{"formula": "Sr2GeCrO6", "sg": "P-3m1", "xc": "PBEsol", "cell volume per atom [Å³/atom]": 12.4}
{"formula": "Bi2NbS3", "sg": "P-3m1, trigonal", "case": "at a pressure of 1 GPa", "xc": "LDA", "cell volume per atom [Å³/atom]": 20.8}
{"formula": "Al3As2Sb", "sg": "P3m1", "case": "-1% biaxial strain in the (0001) plane", "xc": "SevenNet-0+D3(BJ) (machine-learned potential)", "cell volume per atom [Å³/atom]": 24.4}
{"formula": "wurtzite InAs", "case": "ε_[1-100] = +1%, uniaxial", "xc": "GFN1-xTB (tight binding)", "cell volume per atom [Å³/atom]": 28.2, "measured": "unstrained InAs (F-43m): volume 27.79 Å³/atom (diffraction)"}
{"formula": "TiZr2Se6", "sg": "Immm, orthorhombic", "xc": "PBE", "cell volume per atom [Å³/atom]": 22.9}
{"formula": "Na3Ba3BiP2", "sg": "P-6, hexagonal", "xc": "PBEsol", "cell volume per atom [Å³/atom]": 30.3}
{"formula": "Li8GeO6", "sg": "P63cm, hexagonal", "case": "ε_[1-100] = +1.5%, uniaxial", "xc": "LDA", "cell volume per atom [Å³/atom]": 8.9, "measured": "unstrained Li8GeO6 (P63cm): volume 9.37 Å³/atom (diffraction)"}
{"formula": "gray selenium (Se)", "xc": "r2SCAN+D3(BJ)", "remark": "doubtful: it relaxed to a cell whose proportions differ from the given one's by over 8%", "cell volume per atom [Å³/atom]": 27.0, "measured": "volume 27.10 Å³/atom (diffraction)"}
{"formula": "WMn22B6", "sg": "F-43m, cubic", "xc": "PBE", "cell volume per atom [Å³/atom]": 10.1}
{"formula": "4H-PbI2", "sg": "P63mc, hexagonal", "xc": "LDA", "cell volume per atom [Å³/atom]": 39.2, "measured": "volume 41.84 Å³/atom (diffraction)"}
{"formula": "HgO", "sg": "P3121, trigonal", "xc": "MACE-MPA-0 (machine-learned potential)", "cell volume per atom [Å³/atom]": 18.1, "measured": "HgO (Imm2): volume 16.13 Å³/atom (diffraction)"}
{"formula": "HfZr3Au6In6", "sg": "I-42m, tetragonal", "case": "(001) plane strained biaxially by -1.6%", "xc": "PBE", "cell volume per atom [Å³/atom]": 20.2}
{"formula": "CsCl-type IrAl", "case": "at a pressure of 4 GPa", "xc": "LDA", "cell volume per atom [Å³/atom]": 12.9}
{"formula": "TiSiCO6", "sg": "P2", "xc": "PBE", "cell volume per atom [Å³/atom]": 13.6}
{"formula": "C", "sg": "Ia-3", "xc": "PET-OMat-S (machine-learned potential)", "cell volume per atom [Å³/atom]": 5.6, "measured": "C (Fd-3m): volume 5.67 Å³/atom (323 K, diffraction)"}
{"formula": "Fe6CoPt", "sg": "P4/mmm", "case": "-1% uniaxial strain along [110]", "xc": "EAM (force field)", "cell volume per atom [Å³/atom]": 11.5}
{"formula": "AgCuBr2", "sg": "R3m", "case": "+1.5% uniaxial strain along [0001]", "xc": "revPBE", "cell volume per atom [Å³/atom]": 29.1}
{"formula": "NiSn4", "sg": "Ccce, orthorhombic", "xc": "r2SCAN", "cell volume per atom [Å³/atom]": 22.7}
{"formula": "ordered Mg0.375Zn0.625O", "sg": "Cm, monoclinic", "case": "(100) plane strained biaxially by -1.5%", "xc": "PET-MAD-S 1.6+D3(BJ) (machine-learned potential)", "cell volume per atom [Å³/atom]": 11.5}
{"formula": "L12 Fe3Ge", "xc": "r2SCAN", "cell volume per atom [Å³/atom]": 12.3, "measured": "Fe3Ge (P63/mmc): volume 12.21 Å³/atom (diffraction)"}
{"formula": "ordered Ga1.5Al0.5O3", "sg": "R3, rhombohedral", "case": "(0001) plane strained biaxially by -0.8%", "xc": "PBEsol", "cell volume per atom [Å³/atom]": 9.3}
{"formula": "PbCdSTe", "sg": "P4/mmm", "case": "at 2 GPa", "xc": "PET-OMat-S (machine-learned potential)", "cell volume per atom [Å³/atom]": 27.7}
{"formula": "WHf2SiO8", "sg": "Pm, monoclinic", "case": "at a pressure of 1.5 GPa", "xc": "vdW-DF-C09", "cell volume per atom [Å³/atom]": 11.0}
{"formula": "AgGa", "sg": "Pm-3m, cubic", "xc": "PBEsol", "cell volume per atom [Å³/atom]": 16.9, "measured": "volume 15.94 Å³/atom (diffraction)"}